DFT results

Compound & Symmetry & Case & Theory & Remark & Result & experiment \\
\hline
ScB5P6 & Amm2, orthorhombic & - & LDA & - & electronic density of states near the Fermi level (within about 0.4 eV) 0.259 states/eV per atom & - \\
TaWS2Se2 & P3m1, trigonal & - & r2SCAN+rVV10 & - & electronic density of states near the Fermi level (within about 0.4 eV) 0.319 states/eV per atom & - \\
MgGeN2 & R3m & - & BLYP & - & average volume per atom 13.0 Å³ per atom & - \\
ordered Si0.5Ge0.5 & Cm, monoclinic & - & GFN1-xTB (tight binding) & - & average volume per atom 24.8 Å³ per atom & - \\
SrZn2Ge2 & I4/mmm, tetragonal & -2% [100] uniaxial strain & PBE & - & electronic density of states near the Fermi level (within about 0.2 eV) 0.257 states/eV per atom & - \\
ordered AlSb0.5P0.5 & R3m, rhombohedral & ordered Pm structure with 50% unlike-atom pairs & PBEsol & - & unit cell dimension a 4.115 Å; lattice parameter c 20.13 Å; mass density 3.484 g/cc; mean nearest-neighbour distance 2.450 Å & - \\
GaSb & I-4m2, tetragonal & -1.5% [110] uniaxial strain & LDA & doubtful & total energy per atom referenced to zero strain 2.241 meV atom⁻¹ & - \\
Mg6WTeO12 & R-3, rhombohedral & - & r2SCAN & - & average volume per atom 10.9 Å³ per atom & - \\
AgNCO & R3m & - & PBEsol & - & conduction-band effective mass 0.70 m_0 & - \\
Co2PdNi3 & P3m1, trigonal & (0001) in-plane biaxial strain of -3% & LDA & - & magnetic moment per atom 0.90 μB/atom & - \\
Sr2HfTaO6 & P4/mcc, tetragonal & - & PBEsol & doubtful: it includes the strain energy of another functional's geometry & formation enthalpy -3.26 eV atom⁻¹ & - \\
ordered Si1.5Ge1.5N4 & Pm, monoclinic & +1% biaxial (001) strain at constant perpendicular cell length & PBE & - & calculated minimum direct band gap 2.956 eV & - \\
In2GaAs3 & Imm2 & - & r2SCAN & - & calculated minimum direct band gap 0.277 eV & - \\
GeTe & - & freestanding sheet, both in-plane lattice constants changed by -3% & HSE06@PBE & - & calculated minimum direct band gap 0.510 eV & - \\
ordered Ga0.5Al0.5As & Ima2, orthorhombic & - & PBE & doubtful: it includes the strain energy of another functional's geometry & formation enthalpy -0.41 eV atom⁻¹ & - \\
cubic GaN & - & under 4.5 GPa & LAK & - & average volume per atom 11.5 Å³ per atom & GaN (P63mc) at ambient pressure: volume = 11.52 Å³/atom (diffraction) \\
ordered In0.75Al0.25P & P-4m2, tetragonal & constrained to the Ga3AlP4 lattice & PBEsol & - & calculated minimum direct band gap 1.360 eV & In0.75Al0.25P (alloy, P63mc): band gap = 2.05 eV (nanostructure, 300 K, cathodoluminescence) \\
Li2TaNbO6 & R-3, rhombohedral & - & HSE06@PBE & - & calculated E_gap 4.82 eV & - \\
CuPt-ordered GaAs0.5Sb0.5 & R3m, rhombohedral & -1.5% [0001] uniaxial strain & r2SCAN & - & average transverse strain 0.296 % & - \\
Ag3Al5 & Amm2 & +2.25% uniaxial strain along [001] & PBEsol & - & longest center-to-vertex distance in the Al coordination polyhedron 2.917 Å; average transverse strain -0.804 % & - \\
NaCuMgTe2 & P-4m2, tetragonal & - & PBEsol & doubtful & static k value 14.4 & - \\
AlP & R-3m, rhombohedral & - & RPBE+D3 & - & average volume per atom 21.2 Å³ per atom & - \\
PbO & - & freestanding sheet, both in-plane lattice constants changed by +1% & r2SCAN & without LO-TO splitting & highest-frequency Γ mode without LO–TO splitting 507 cm-1 & - \\
AlB2N3 & C2/m, monoclinic & - & LDA & - & average volume per atom 10.0 Å³ per atom & - \\
BaSr2Sn3O9 & P4/mmm, tetragonal & +0.8% [110] uniaxial strain & rigid-ion Morse (force field) & - & average volume per atom 13.7 Å³ per atom & - \\
rutile MgF2 & P42/mnm & +1.6% uniaxial strain along [110], other dimensions held & GW (G0W0 from PBE) & - & calculated minimum direct band gap 11.01 eV & unstrained MgF2 (P42/mnm): band gap = 12.0 eV \\
NaLi2H3 & P-3m1 & +1% uniaxial strain along [11-20] & PBEsol & - & unit cell dimension a 3.030 Å; lattice parameter c 7.422 Å; mass density 1.116 g/cc; mean nearest-neighbour distance 2.104 Å; shortest Li–neighbor distance in the first coordination shell 2.067 Å; longest center-to-vertex distance in the Li coordination polyhedron 2.093 Å & - \\
PbGe & P63/mmc, hexagonal & - & r2SCAN & - & average volume per atom 26.4 Å³ per atom & - \\
TiNb3C2N2 & P3m1 & - & r2SCAN & - & unit cell dimension a 2.997 Å; lattice parameter c 22.59 Å; mass density 7.155 g/cc; mean nearest-neighbour distance 2.211 Å; shortest N–neighbor distance in the first coordination shell 2.214 Å; longest center-to-vertex distance in the N coordination polyhedron 2.291 Å & - \\
Mn21In2B6 & Fm-3m, cubic & - & PBE & - & average volume per atom 10.6 Å³ per atom & - \\
CdNiCl4 & C2/m, monoclinic & +1.2% [010] uniaxial strain & LDA & - & average volume per atom 20.2 Å³ per atom & - \\
Ba2ZrTiO6 & Fm-3m, cubic & - & SevenNet-0+D3(BJ) (machine-learned potential) & - & E − E(P4/mmm) -13.20 meV atom⁻¹ & - \\